DFT results

CuAg3Au3In3 (P3m1) was studied in PET-OMat-S (machine-learned potential), where its bulk modulus equals 77 GPa. Within vdW-DF2, LaFAt2 (R3m) is found to have a bulk modulus of 21 GPa. VTi2Pt2S10 (P-3m1, no. 164) (lattice fixed to that of VSn2Pt2S10) was studied in SCAN+rVV10, where its net magnetic moment equals 0.07 μB per atom. Within MACE-MPA-0 (machine-learned potential), Ir4Mn (R-3m, no. 166) (remark: not the ground state) is found to have a lowest optical phonon at the zone centre (negative if imaginary) of 58.70 cm⁻¹. fluorite-type MgF2 (Fm-3m) was studied in r2SCAN+D3(BJ), where its volume equals 9.9 Å³ per atom. Measurements on MgF2 (P42/mnm) find a volume of 10.88 Å³/atom (diffraction). Within PBEsol, ZrSn5N8 (R-3m) is found to have a volume of 13.2 Å³ per atom. Sr2Ni2SnSi3 (Cm, no. 8) (+1.5% axial strain in the [100] direction) was studied in PBEsol, where its density of states within about 0.4 eV of the Fermi level equals 0.457 states/eV per atom, its energy relative to the unstrained cell equals 1.244 meV/atom and its uniaxial stress, positive in tension equals 1.301 GPa. KLaHf2O6 (P4/mmm, no. 123) was studied in r2SCAN, where its density equals 7.646 g/cm³, its mean distance to the nearest neighbour equals 2.203 Å, its lattice constant a equals 4.079 Å, its lattice constant c equals 8.236 Å and its mean distance from the Hf site to its 6 nearest neighbours equals 2.058 Å.